Within PET-OMat-S (machine-learned potential), MgNi2O3 (space group P-3m1, no. 164) is found to have a bulk modulus B0 of 173 GPa.

Within MACE-MPA-0 (machine-learned potential), CaPt3O6 (space group Cmmm, no. 65) is found to have a formation energy from the elements of -1.22 eV/atom.

Within DFT-PBEsol, Sb2S2Te (space group I41md, no. 109) (remark: doubtful) is found to have a crystal density of 4.941 g/cc.

Within DFT-PBEsol, ZrHfN2 (space group R-3m) is found to have a crystal density of 10.67 g/cc, a mean NN distance of 2.248 Å, a length of lattice vector a of 3.195 Å, a c of 15.73 Å and a mean Hf-site bond distance (CN = 6) of 2.233 Å.

Within LAK, LiBOTe (space group Pmm2, no. 25) is found to have a density of states N(E) averaged over approximately EF ± 0.2 eV of 0.156 states/eV per atom and an average vF of 9.997 10⁵ m/s.

Tl2LiSbI6 (space group Fm-3m) was studied in DFT (LDA), where its lowest zone-center optical phonon frequency (negative if imaginary) equals -49.64 cm⁻¹.

FeBC (space group P63mc, no. 186) was studied in optB86b-vdW (remark: doubtful: it includes the strain energy of another functional's geometry), where its formation energy from the elements equals 0.04 eV/atom.

Within DFT-PBEsol, WS2 (space group P21/c) (-3% uniaxial strain along [001]) is found to have a volume of 16.4 Å³/atom. Measurements on unstrained WS2 (R3m) find a volume of 17.74 Å³/atom (diffraction).

Within GFN1-xTB (tight binding), Al6PAs5 (space group Pm, no. 6) (under biaxial strain of -4.5% in the (001) plane) is found to have a volume of 20.3 Å³/atom.

Within HSE06@PBE, Ca2Mg4AsBi3 (space group Cm, no. 8) (under uniaxial strain of +2.4% in the [001] direction) is found to have a calculated band gap of 0.89 eV.

Within DFT-PBEsol, ZrNb2MoN4 (space group P-3m1, no. 164) is found to have an elastic modulus C33 of 713.0 GPa, an elastic modulus C44 of 235.5 GPa, a Poisson's ratio (Voigt–Reuss–Hill average) of 0.245, a longitudinal sound velocity vl (polycrystalline) of 8.316 km s⁻¹, a vt (polycrystal) of 4.834 km s⁻¹ and a Debye characteristic temperature from elastic data of 723.5 K.

Within DFT-PBEsol, MgCo3O4 (space group P2/m, no. 10) is found to have a length of lattice vector a of 3.028 Å, a unit cell dimension b of 2.863 Å, a c of 8.284 Å, a crystal density of 6.154 g/cc, a mean NN distance of 2.055 Å and a conventional unit-cell parameter β of 95.17 degrees.

Within DFT-PBEsol, PbCdSe2 (space group P3m1, no. 156) is found to have a mh* (harmonic average over directions) of 0.602 m_0.

Within DFT-PBEsol, PdNiGe2 (space group P21/m, no. 11) (under biaxial strain of -1.5% in the (010) plane) is found to have a density of states N(E) averaged over approximately EF ± 0.2 eV of 0.337 states/eV per atom, a strain energy Es of 3.401 meV atom⁻¹ and an avg. in-plane stress (+ = tension) of -2.128 GPa.

Within DFT (LDA), Co3LaB (space group Pm-3m, no. 221) is found to have a formation energy from the elements of -0.24 eV/atom.

Cu2Sc2S3Se (space group C2, no. 5) (under uniaxial strain of -1% in the [100] direction) was studied in DFT-PBEsol, where its strain energy Es equals 0.135 meV atom⁻¹.

Within DFT-PBEsol, Be2RuPt (space group P4/mmm) (+1.2% shear strain between [100] and [001]) is found to have a calculated band gap of 0.00 eV.

KTaO3 (potassium tantalate) (space group R-3, no. 148) was studied in DFT-PBEsol, where its crystal density equals 5.879 g/cc, its mean NN distance equals 2.079 Å, its length of lattice vector a equals 5.438 Å, its c equals 17.73 Å and its mean K-site bond distance (CN = 6) equals 2.716 Å. Experiment gives KTaO3 (perovskite, Pm-3m) a density of 6.97 g/cm³.

Within GW (G0W0 from PBE), BaSrCl4 (space group P4/mmm, no. 123) is found to have a calculated direct band gap of 7.550 eV.

AlBiFe2O6 (space group R3, no. 146) was studied in DFT-PBEsol, where its formation energy from the elements equals -1.67 eV/atom.

Within GFN1-xTB (tight binding), Ga2AlAs3 (space group P-4m2, no. 115) (under biaxial strain of +1.5% in the (110) plane) is found to have a strain energy Es of 2.581 meV atom⁻¹ and an avg. in-plane stress (+ = tension) of 1.125 GPa.

Tl2Ge2Br3I3 (space group Cm, no. 8) was studied in GW (G0W0 from PBEsol), where its calculated direct band gap equals 0.859 eV.

A nanosheet of NbSe2 (niobium diselenide) (εyy = +1.5%, other strain components zero, y in-plane and ⊥ shortest lattice vector) was studied in DFT-r2SCAN, where its density of states N(E) averaged over approximately EF ± 0.2 eV equals 0.914 states/eV per atom.

Within DFT-PBE, HfTiN2 (space group P4/mmm) is found to have a volume of 10.7 Å³/atom.